Calculations on ScLa$_3$Ge$_3$ (P-6m2, no. 187) (under 3 GPa) with DFT (LDA) (remark: doubtful) yield a DOS within ~0.2 eV of E$_F$ of 0.488 states/eV per atom.
In experiments on BN (F-43m), the band gap is 6.4 eV (cubic). Calculations on BN (F-43m) with GW (G0W0@PBE) yield a computed E$_g$ of 6.07 eV.
Calculations on Sn$_2$Au$_2$CuAg (Immm, no. 71) with PBE+D3(BJ) yield a DOS within ~0.2 eV of E$_F$ of 0.336 states/eV per atom.
Calculations on Ta2NbMoC4 (C2/m) (+0.75% biaxial strain in the (100) plane) with DFT-PBEsol yield a distance from molybdenum to the furthest atom in its first coordination sphere of 2.229 Å and a lattice strain perpendicular to the (100) planes of -0.591 %.
Experiment gives MgAg (Pm-3m) a volume of 18.16 Å³/atom (diffraction). With LAK, we obtain for B2 MgAg (Pm-3m) a volume of 19.1 Å3/atom.
Calculations on Mg$_2$GeSiN$_4$ (I-4, no. 82) (under 5 GPa) with DFT-PBEsol yield a cell length a of 4.625 Å, a unit-cell edge length c of 8.115 Å, a volumetric mass density of 3.928 g/cc, an average distance from each atom to its closest neighbor of 1.840 Å, a smallest first-neighbour distance of nitrogen of 1.746 Å and a distance from nitrogen to the furthest atom in its first coordination sphere of 2.074 Å.
With revTPSS, we obtain for CoCdO$_2$ (P4/mmm, no. 123) (remark: not the ground state; doubtful: it includes the strain energy of another functional's geometry) a formation enthalpy of -0.64 eV atom⁻¹.
Calculations on BiCsF$_4$ (R-3m, no. 166) with SevenNet-l3i5 (machine-learned potential) yield a Hill shear modulus of 15.67 GPa, a Young's modulus E in the Hill approximation of 42.00 GPa, a C11 of 66.34 GPa, a C12 of 45.01 GPa, a C13 of 25.38 GPa and a C33 of 70.93 GPa.
With DFT-PBE, we obtain for half-Heusler BiPtDy (-0.5% equibiaxial strain in (001)) a volume of 25.9 Å3/atom.
Calculations on Fe2CrO4 (Imma) with MACE-MPA-0 (machine-learned potential) (remark: without LO-TO splitting) yield a highest Γ-point phonon frequency of 598 1/cm.
With GFN1-xTB (tight binding), we obtain for In3Ga2AlN6 (P3m1) a volume of 14.9 Å3/atom.
With optB88-vdW, we obtain for PbTi$_3$ (P6$_3$/mmc, no. 194) a DOS within ~0.2 eV of E$_F$ of 1.200 states/eV per atom.